First-principles data

Measurements on unstrained Os (P63/mmc) find a volume of 13.98 Å³/atom (diffraction). optB86b-vdW predicts that hexagonal close-packed Os (-1.6% biaxial strain in the (0001) plane) has a volume of 13.8 Å³ per atom.

PBEsol+D3(BJ) predicts that GaAlSb2 in P-4m2 (at 4 GPa) has a volume of 26.3 Å³ per atom.